Within DFT (PBEsol), AlCoCu$_{2}$ (space group P$\bar{3}$m1, #164) (+0.75% [0001] uniaxial strain) is found to have a density of states within about 0.4 eV of the Fermi level of 0.709 states/eV per atom and a largest spin moment on one atom of 1.754 μB.
Within DFT (PBE), SnSiO$_{4}$ (space group Pmn2$_{1}$, #31) is found to have a density of 5.700 g/cm³, a mean distance to the nearest neighbour of 1.875 Å, a lattice constant a of 2.987 Å, a lattice constant b of 9.188 Å, a lattice constant c of 4.475 Å and a mean distance from the Sn site to its 6 nearest neighbours of 2.056 Å.
Within DFT (PBEsol), Sn$_{4}$CdS$_{2}$Te$_{3}$ (space group I4mm, #107) (constrained to the PbSn$_{4}$S$_{2}$Te$_{3}$ lattice) is found to have a density of states within about 0.2 eV of the Fermi level of 0.182 states/eV per atom.
Within GFN1-xTB (tight binding), a 2D sheet of Pt$_{2}$SSe$_{3}$ (isotropic in-plane strain of +2.4%) is found to have an energy relative to the unstrained cell of 9.833 meV/atom and a mean in-plane stress, positive in tension of 1.618 N/m.
Co₂ThH₂ (space group #191) was studied in r2SCAN+rVV10, where its density of states within about 0.2 eV of the Fermi level equals 0.669 states/eV per atom.
Measurements on Bi2NbO6 (Pbca) find a volume of 13.63 Å³/atom (295 K, diffraction). Within r2SCAN meta-GGA, Bi$_{2}$NbO$_{6}$ (space group Pbca, #61) is found to have a volume of 13.7 Å³ per atom.
indium oxide (space group P$\bar{4}$m2, #115) was studied in r2SCAN meta-GGA, where its energy relative to the Ia-3 structure equals 391.8 meV/atom.
Within DFT (PBE), a 2D sheet of NbOSe (remark: doubtful) is found to have a work function of 5.34 eV.
Within PET-OMat-S (machine-learned potential), LiZrNbAg (space group Pmm2) (+2% biaxial strain in the (100) plane) is found to have an energy relative to the unstrained cell of 6.725 meV/atom and a mean in-plane stress, positive in tension of 2.868 GPa.
Measurements on PdS2 (Pbca) find a volume of 18.99 Å³/atom (diffraction). Within PBE+D3(BJ), palladium disulfide (space group P6$_{3}$/mmc, #194) is found to have a volume of 20.1 Å³ per atom.
Within PET-OMat-S (machine-learned potential), AlLuSc$_{2}$O$_{6}$ (space group P$\bar{6}$m2, #187) (-3% [0001] uniaxial strain) is found to have a volume of 12.0 Å³ per atom.
Within DFT (PBEsol), InSc$_{3}$N$_{4}$ (space group Cmmm, #65) (+1.2% biaxial strain parallel to (001)) is found to have a lowest optical phonon at the zone centre (negative if imaginary) of 131.5 cm⁻¹.
MoWTe$_{4}$ (space group P$\bar{6}$m2, #187) (+1.5% biaxial strain parallel to (0001), zero out-of-plane strain) was studied in LDA+SOC (remark: doubtful), where its electron effective mass equals 0.50 electron masses.
Al$_{2}$YLaO$_{6}$ (space group P4/mmm, #123) was studied in DFT-LDA, where its elastic constant C33 equals 404.8 GPa and its elastic constant C44 equals 163.0 GPa.
Al$_{2}$NiCo (space group Cmmm, #65) was studied in rSCAN, where its density of states within about 0.2 eV of the Fermi level equals 0.591 states/eV per atom.
SnHfPb$_{2}$O$_{6}$ (space group P4/mmm, #123) was studied in DFT (PBEsol) (remark: doubtful), where its hole mass (harmonic mean over directions) equals 1.681 m_e.
Within PBE+D3(BJ), CuAu-I ordered GaInAs$_{2}$ (space group P$\bar{4}$m2, #115) (remark: doubtful: it includes the strain energy of another functional's geometry) is found to have a formation energy of -0.22 eV per atom.
Within DFT-LDA, NbTaC$_{2}$ (space group P3m1, #156) (remark: doubtful: it includes the strain energy of another functional's geometry) is found to have a formation energy of -0.68 eV per atom.
GeSi$_{2}$O$_{6}$ (space group C222, #21) was studied in r2SCAN+D3(BJ), where its computed band gap equals 5.19 eV.
As measured, unstrained Ge (4-layer polytype, P63/mmc) has a highest zone-centre phonon of 299 cm⁻¹ (powder, Raman). hexagonal-diamond germanium (applied [11$\bar{2}$0]–[0001] shear of +1.2%) was studied in DFT (PBE) (remark: without LO-TO splitting), where its highest zone-center phonon equals 283 cm⁻¹.
Al$_{3}$Ni$_{2}$Dy (space group P6/mmm, #191) was studied in DFT (PBE), where its volume equals 15.9 Å³ per atom.
Within DFT (PBEsol), ZrPbO$_{2}$Se (space group P4/mmm, #123) (under an applied pressure of 3 GPa) is found to have a volume of 18.1 Å³ per atom.
Within TPSS, Nb2W3C2N3 (space group Pm) is found to have a density of states within about 0.2 eV of the Fermi level of 0.189 states/eV per atom.
24R-zinc sulfide (under uniaxial strain of +2% in the [0001] direction, other dimensions fixed) was studied in Stillinger-Weber (force field), where its energy relative to the unstrained cell equals 2.441 meV/atom and its uniaxial stress, positive in tension equals 1.956 GPa.
Within DFT (PBEsol), BiZnF$_{6}$ (space group R$\bar{3}$, #148) is found to have a volume of 16.2 Å³ per atom.
Experiment gives Mn3Si (Fm-3m) an ordered moment of 1.7 μB (DO3, for Mn, B site, neutron diffraction). Heusler-type trimanganese silicide was studied in DFT (PBE) (remark: doubtful), where its density of states within about 0.2 eV of the Fermi level equals 0.817 states/eV per atom, its mean Fermi velocity equals 1.869 10⁵ m/s, its spin polarisation near the Fermi level equals 84.32 % and its largest spin moment on one atom equals 2.368 μB.
Pb$_{2}$GeS$_{2}$Se (space group P3m1, #156) was studied in PET-OMAD-S (machine-learned potential), where its elastic constant C44 equals 11.32 GPa.
Within DFT (PBEsol), calcite (calcium carbonate) (+1.6% biaxial strain parallel to (0001), zero out-of-plane strain) is found to have an electron effective mass of 1.70 electron masses.
Within r2SCAN meta-GGA, MoW$_{7}$ (space group P$\bar{4}$m2, #115) (+3% [110] uniaxial strain) is found to have a density of states within about 0.2 eV of the Fermi level of 0.321 states/eV per atom, an energy relative to the unstrained cell of 13.06 meV/atom and a uniaxial stress, positive in tension of 8.533 GPa.
Ga$_{2}$YLaS$_{6}$ (space group P4/mmm, #123) was studied in DFT (PBEsol), where its volume equals 20.4 Å³ per atom.
Ni$_{3}$Co$_{3}$Fe$_{2}$ (space group P$\bar{4}$m2, #115) was studied in SevenNet-0 (machine-learned potential), where its shear modulus (Hill average) equals 48.45 GPa, its Young's modulus (Hill average) equals 132.3 GPa, its elastic constant C11 equals 200.2 GPa, its elastic constant C12 equals 140.3 GPa, its elastic constant C13 equals 146.8 GPa and its elastic constant C33 equals 205.4 GPa.
Within DFT (PBE), In$_{4}$P$_{2}$AsSb (space group Pm, #6) is found to have a lowest optical phonon at the zone centre (negative if imaginary) of 34.54 cm⁻¹.